Compound & Space group & Case & Method & Result & experiment \\
\hline
Ba2MgSn6 & P-3m1 & (20-21) surface & r²SCAN & r²SCAN adsorption energy E$_{ads}$ of molecularly adsorbed NH$_3$ -0.69 eV & - \\
orthorhombic calcium hafnium oxide & Pnma, #62 & - & r²SCAN & elongation of the Wulff shape 1.04; flatness of the Wulff construction 1.01; surface area fraction of the dominant form on the equilibrium crystal shape 41 %; Wulff-averaged surface energy 1.45 J m⁻²; 5 nm particle formation energy -3.507 eV/atom; Wadell sphericity of the Wulff polyhedron 0.94 & - \\
Nb$_2$CuSi$_2$ & Immm, #71 & - & r²SCAN & G-modulus 111 GPa; modulus of elasticity 281 GPa & - \\
CsB$_3$O$_5$ (caesium triborate) & P2$_1$2$_1$2$_1$, #19 & - & r²SCAN & cell volume per atom 13.7 Å³/atom & volume = 13.35 Å³/atom (diffraction) \\
Sc$_2$NbN$_3$ & I4/mmm, #139 & (110) surface plane & r²SCAN & r²SCAN adsorption energy E$_{ads}$ of molecularly adsorbed NH$_3$ -0.71 eV & - \\
ScInS$_3$ & I4$_1$/amd, #141 & - & HSE & computed band-gap energy 2.43 eV & - \\
SiAs$_4$Se$_8$ & P$\bar{4}$, #81 & - & r²SCAN+rVV10 & B$_0$ 18 GPa & - \\
Ba2CoO4 & P21/c & - & r²SCAN+U & energy gain of noncollinear order over the lowest collinear state 0.0 meV per magnetic atom; non-collinear energy gain ΔE at fixed cell and atomic positions 0.0 meV per magnetic atom; stabilisation energy of non-coplanar magnetic order with respect to the lowest-energy planar or collinear order 0.0 meV per magnetic atom; stabilisation energy of the lowest-energy order found (collinear or non-collinear) with respect to the candidate's own magnetic order 0.0 meV per magnetic atom; net magnetic moment per magnetic atom with unconstrained spin directions 0.00 Bohr magnetons; magnetisation with non-collinear order allowed 0.00 T & - \\
Cu3VTe4 & P-43m & Ni on Cu's site & r²SCAN, against HSE06's band edges & acceptor ionization energy 0.61 eV; depth of the deepest CTL from the closest band edge 0.54 eV; acceptor-related photoluminescence band maximum ħω_max 0.56 eV; classical capture barrier 1.38 eV & - \\
Ga$_4$SnSb$_2$Te & I$\bar{4}$2m, #121 & - & the study of doping limits (r²SCAN+rVV10, against HSE06's band edges) & E$_C$ − E$_F$ at the n-type doping limit 0.50 eV; E$_F$ − E$_V$ at the p-type doping limit 0.08 eV; lower of the two doping limits, each measured into the gap from its band edge 0.08 eV & - \\
CaLaAuSi3 & Fmmm & neutral Au vacancy, Au-rich & r²SCAN & formation enthalpy 1.87 eV & - \\
Cu$_{16}$Cd$_7$Sn$_8$WTe$_{16}$S$_{16}$ & Cm, #8 & - & r²SCAN+rVV10 & G-modulus 19 GPa; modulus of elasticity 51 GPa & - \\
CaCu5-type lanthanum pentanickel & - & - & r²SCAN & cell volume per atom 14.0 Å³/atom & volume = 14.42 Å³/atom (diffraction) \\
In$_2$SnS & I$\bar{4}$2d, #122 & (110) surface plane & r²SCAN+rVV10 & ionization potential (IP) 4.77 eV & - \\
Zn$_{11}$BeW$_{12}$O$_{48}$ & C2, #5 & - & r²SCANh & computed band-gap energy 4.24 eV & - \\
ordered Mn$_5$Ge$_{1.5}$Si$_{1.5}$ & P$\bar{6}$2m, #189 & - & r²SCAN & G-modulus 76 GPa; modulus of elasticity 192 GPa & - \\
spinel Er$_2$MgSe$_4$ & - & (100) surface plane & r²SCAN+rVV10 & surface energy per unit area 0.67 J m⁻² & - \\
NaCl-type dysprosium monophosphide & - & - & GGA-PBEsol & density 7.35 g/cc; E$_{hull}$ (compound itself excluded from the hull) -228 meV atom⁻¹; DOS at E$_F$ 0.12 per eV per atom & density = 7.107 g/cm³ (X-ray) \\
MnFe$_3$Al$_4$ & P4/mmm, #123 & (104) surface plane & r²SCAN & E$_{ads}$(H) from r2SCAN -0.551 eV; r²SCAN adsorption energy of CO -1.70 eV; difference in adsorption energy (H minus CO) at the r2SCAN level 1.15 eV & - \\
Ag$_2$HgSiSeS$_3$ & Cm, #8 & (110) surface plane & r²SCAN & surface energy per unit area 0.30 J m⁻² & - \\
Li$_4$Ca$_3$Si$_2$N$_6$ & C2/m, #12 & - & r²SCAN & cell volume per atom 11.1 Å³/atom & - \\
Nb5Si2As & I4/mcm & (310) surface & r²SCAN & vacuum work function 3.96 eV & - \\
Zr$_2$Al$_4$C$_5$ & R$\bar{3}$m, #166 & B$_{i}$ & r²SCAN & binding energy for single-B insertion 0.87 eV; excess volume of the cell with one added B atom over the pristine cell -0.3 Å^3; B-induced change in net cell magnetic moment (one atom added) 0.00 Bohr magnetons & - \\
Cu$_2$GeTeS$_2$ & Imm2, #44 & - & r²SCAN+rVV10 & formation energy from the elements -0.30 eV/atom & - \\